{"formula": "Cu3AsS4", "sg": "P-43m", "lab value": "Cu3AsS4 (Pmn21): volume 18.37 Å³/atom (diffraction)", "xc": "r²SCAN", "volume [A^3/atom]": 18.1}
{"formula": "BaSrGa6Al2", "sg": "Pmn21", "case": "2 + 2 superlattice", "xc": "MACE-MPA-0 (machine-learned potential)", "volume [A^3/atom]": 22.7}
{"formula": "NbSiAs", "sg": "P4/nmm", "xc": "PBEsol+DMFT", "largest screened d-shell local moment in the paramagnetic phase [Bohr magnetons]": 0.042, "largest instantaneous d-electron local moment [Bohr magnetons]": 1.702, "QP mass enhancement": 1.053}
{"formula": "LaVN2", "sg": "P4/mmm", "xc": "PET-OMat-S (machine-learned potential)", "volume [A^3/atom]": 13.7}